DFT results

Within DFT-HSE06, Al1 As1 S1 Zn1 (R3m) (temperature: 300) is found to have a κL,c (300 K, BTE, HSE06) of 17.82 W/(m·K).
Within Boltzmann equation in r2SCAN+U, rocksalt manganous oxide (Fm-3m) is found to have an off-diagonal share of the phonon thermal conductivity at 300 K in an r2SCAN+U BTE calculation of 2.00 % and a mode-averaged phonon linewidth normalized by frequency at 300 K in r2SCAN with a Hubbard U correction of 4.2 %.
Ag2HgGeSe4 (I-4) was studied in DFT-r2SCAN, where its r2SCAN electronic dielectric constant equals 10.84.
AcIn5 (P6/mmm) was studied in DFT-r2SCAN, where its average volume per atom equals 27.8 A^3/atom.
Within DFT-r2SCAN, gold (110) (Fm-3m) is found to have a work function Φ of 5.01 eV. Experiment gives it a work function of 5.2 eV (fcc, single crystal, (110) face).
Within PBE0, K2Cd2Ge2O7 (C2221) is found to have an average volume per atom of 16.7 A^3/atom.
Within r2SCAN+rVV10, In2 Pb1 Te1 (111) (I-42d) is found to have a surface energy σ of 0.43 J/m2.
Ag1 Al1 Hg2 Te4 (I-42m) was studied in DFT-HSE06, where its calculated min. direct gap equals 0.97 eV.
Mn3 N1 Zn1 (Pm-3m) was studied in DFT-PBEsol, where its average volume per atom equals 10.6 A^3/atom. When it is measured, the volume is 11.88 Å³/atom (diffraction).
Within DFT (LDA), As1 S3 Te1 (P2_1/m) is found to have a modulus of rigidity of 18 GPa and a tensile modulus of 47 GPa.
Ce3Pt3Sb4 (I-43d) was studied in DFT-r2SCAN, where its enthalpy of formation equals -1.18 eV/atom.
Ga1 O1 Sc3 (Pm-3m) was studied in DFT-r2SCAN, where its phonon-limited resistivity at 300 K along the most conductive direction (r2SCAN, with any spin-orbit correction) equals 32.50 uOhm cm.